First-principles data

Ni6SiAs [P4/mmm]
functional: r2SCAN+rVV10
E_f: -0.30 eV/atom

SrB2ZrS3O3 [P1]
functional: r²SCAN
effective mass of electrons: 1.93 m0

AlGaBaSe4 [P4/nbm], (001) biaxial strain, ε = +0.75%
functional: r2SCANh
calculated VBM–CBM gap: 2.97 eV

AlAgCl4 [I-4]
functional: GGA-PBEsol
remark: doubtful: two programs disagree under PBEsol
directional harmonic mean hole mass ⟨1/m_h*⟩⁻¹: 3.491 m0

CuAl [Cmcm], using the SnCu cell parameters
functional: r²SCAN
density of states N(E) averaged over approximately E_F ± 0.2 eV: 0.421 states/eV per atom
mean magnitude of the group velocity on the Fermi surface: 10.22 10⁵ m/s
direction-averaged Drude plasma frequency: 9.032 eV
ρ × λ (directional average): 7.172 10⁻¹⁶ Ω m²

AuAgIn3Sn [Pmm2], at 1.5 GPa
functional: HSE
calculated VBM–CBM gap: 0.00 eV

Ga3BN4 [Cm]
functional: GLLB-SC
calculated VBM–CBM gap: 3.68 eV

SnCaO3 [Cmcm]
functional: GGA-PBEsol
incompressibility: 141 GPa
measured: SnCaO3 (Pnma): bulk modulus 163 GPa (high-pressure diffraction)

Pb5SeTe4 [C2/m], under biaxial strain of +3% in the (010) plane, other dimensions fixed
functional: GGA-PBEsol
remark: without LO-TO splitting
maximum zone-center phonon frequency (no LO-TO splitting): 107 cm-1

Ni2CoFe [P4/mmm], (001) biaxial strain, ε = +1%
functional: r²SCAN
average volume per atom: 11.0 Å3/atom

BaLa2Ir [R3m]
functional: r²SCAN
calculated VBM–CBM gap: 0.00 eV

TlLiNa2I4 [Cmmm], (010) biaxial strain, ε = +1%
functional: DFT-LDA
min. optical phonon freq. at Γ (imag. as negative): 32.25 cm-1
average high-frequency dielectric constant: 4.621
directionally averaged long-wavelength refractive index: 2.150